Simulation summary

[DFT-PBE] ordered Hf₀.₅Zr₀.₅ (space group P-6m2, #187), (11-20) surface plane, thickness t = 6.4 Å: mean distance to the nearest neighbour = 3.017 Å, distance between the film's outermost nuclei = 4.520 Å, shortest distance between two atoms = 3.015 Å
[DFT-PBEsol] ordered Hf₀.₅Zr₀.₅O₂ (space group I4₁/a, #88): lattice constant a = 5.054 Å, lattice constant c = 10.30 Å, density = 8.421 g/cm³, mean distance to the nearest neighbour = 2.064 Å, shortest distance between two atoms = 2.060 Å
[DFT-r2SCAN] A-type La₂O₃, Zr substituting for La, 1 out of 12: substitution energy = 2.2 eV
[DFT-r2SCAN] byströmite (MgSb₂O₆): volume = 11 Å³ per atom [observed: volume = 10.97 Å³/atom (diffraction)]
[DFT-r2SCAN] InScAlN3 (space group P3m1), O substituting for N (next to 3 In and 3 Sc), 8.33% O: lattice constant a = 3.118 Å, lattice constant c = 7.700 Å, mean distance from the doped site to its 6 nearest neighbours = 2.287 Å, change in volume per atom = -0.016 %
[PBE+D3] GeSi₂N₄ (space group P2₁/m, #11), (010) surface plane, thickness t = 5.9 Å: electron affinity = 4.6 eV
[DFT (LDA)] Bi4S3Se3 (space group Pm), sheet, 1 layer: electron affinity = 4.7 eV
[HSE06@PBE] MgSiO3 (space group C2/m), (100) surface, 18.9 Å film: ionization potential = 9.1 eV